## orthorhombic InFeNP (space group No. 25)
PBEsol results
average volume per atom: 15 Å³/atom

## alpha-beryllium bromide, -3.6% uniaxial strain along [001], other dimensions held
LDA results
strain-induced change in total energy: 6.093 meV per atom
uniaxial stress σ (positive in tension): -2.047 GPa

## tetragonal Hf3TiO8 (space group No. 121), at 4 GPa
PBEsol results
average volume per atom: 11 Å³/atom

## cubic MnTe (manganese telluride) (space group No. 225)
revTPSS results
remark: not the ground state
average volume per atom: 23 Å³/atom
lab value: MnTe (P63/mmc): volume = 25.25 Å³/atom (diffraction)

## orthorhombic Zn4SSe3 (space group No. 25), at 6 GPa
rev-vdW-DF2 results
remark: doubtful: the average over energy may be far from the value at the Fermi level itself, and can even change the other way
electronic DOS in a window of about ±0.2 eV centered on the Fermi energy: 0.220 states/eV per atom

## monoclinic Ga5Al3N8 (space group No. 8), -2% uniaxial strain along [001]
PBEsol results
hole effective mass (harmonic mean over directions): 0.586 m0
strain-induced change in total energy: 3.528 meV per atom
uniaxial stress σ (positive in tension): -4.996 GPa

## tetragonal Ba3TaTi2O9 (space group No. 123), -4.5% uniaxial strain along [100]
revPBE results
highest spin moment of any atom: 0.002 Bohr magnetons

## orthorhombic In2GaPAs2 (space group No. 44)
PBEsol results
heat of formation: -0.2 eV atom⁻¹